As measured, ZnTe (F-43m) has a density of 5.7 g/cm³ (300 K). As measured, ZnTe (P63mc) has a band gap of 2.3 eV (nanostructure, micro-photoluminescence of single nanowires at room temperature). wurtzite ZnTe in P63mc was studied in HSE06+D3, where its calculated direct band gap equals 2.46 eV, its calculated band gap including spin-orbit coupling equals 2.14 eV, its density equals 5.81 g cm⁻³ and its signed distance to the hull of all other phases (positive above) equals 7 meV/atom. rhombohedral YAlCO in R-3m, #166 was studied in DFT-HSE06, where its calculated direct band gap equals 1.96 eV. Within DFT-HSE06, AgInTeSe in I212121 is found to have a calculated direct band gap of 0.95 eV and a calculated band gap including spin-orbit coupling of 0.77 eV. monoclinic NaV<sub>3</sub>O<sub>7</sub> in C2, #5 was studied in DFT-HSE06, where its calculated direct band gap equals 2.26 eV. monoclinic LiMoP<sub>2</sub>O<sub>7</sub> in P2<sub>1</sub>, #4 was studied in r2SCAN+U, where its calculated direct band gap equals 4.30 eV. orthorhombic CaV<sub>2</sub>O<sub>5</sub> in Pmmn, #59 was studied in r2SCAN+U, where its calculated direct band gap equals 1.71 eV. When Tl2SnAs2S6 (P-3) is measured, the band gap is 1.68 eV (powder, diffuse reflectance). Within DFT-HSE06, Tl2SnAs2S6 in P-3 is found to have a calculated direct band gap of 1.80 eV. trigonal Pb<sub>2</sub>Bi<sub>2</sub>Po<sub>2</sub>S<sub>3</sub> in P-3m1, #164 was studied in DFT-HSE06, where its calculated direct band gap equals 0.64 eV and its calculated band gap including spin-orbit coupling equals 0.00 eV. Within DFT-HSE06, monoclinic ZrNF (zirconium nitride fluoride) in P2<sub>1</sub>/c, #14 is found to have a calculated direct band gap of 3.75 eV and a calculated band gap including spin-orbit coupling of 3.29 eV. monoclinic Ag<sub>3</sub>Hf<sub>2</sub>F<sub>14</sub> in C2/m, #12 was studied in DFT-HSE06, where its calculated direct band gap equals 2.79 eV. MgB4 in Pnma was studied in DFT-HSE06, where its calculated direct band gap equals 1.11 eV. SiSe in Pnma was studied in DFT-HSE06, where its calculated direct band gap equals 0.79 eV and its calculated band gap including spin-orbit coupling equals 0.47 eV. α-dibarium diphosphate was studied in DFT-HSE06, where its calculated direct band gap equals 6.97 eV. orthorhombic Cd<sub>3</sub>MnTe<sub>4</sub> in Pmm2, #25 was studied in DFT-HSE06, where its calculated direct band gap equals 2.01 eV and its calculated band gap including spin-orbit coupling equals 1.80 eV. AgZn2InTe4 in I-4 was studied in DFT-HSE06, where its calculated direct band gap equals 1.34 eV. Experiment gives AlSb (F-43m) a smallest direct gap of 2.3 eV (zincblende, 295 K, critical point E0, electroreflectance). Within DFT-HSE06, AlSb (aluminium antimonide) is found to have a calculated direct band gap of 2.24 eV.